Simulation summary

Li8Bi2PdO10 (C2/m) was studied in r2SCAN meta-GGA, where its average on-site IFC (Li) equals 52 N/m, its average on-site IFC (Bi) equals 501 N/m, its average on-site IFC (Pd) equals 384 N/m and its average on-site IFC (O) equals 169 N/m.
CsMnHP3O10 (C2) was studied in r2SCAN+U, where its cell volume per atom equals 14.7 Å^3/atom. Experimentally, it has a volume of 14.49 Å³/atom (diffraction).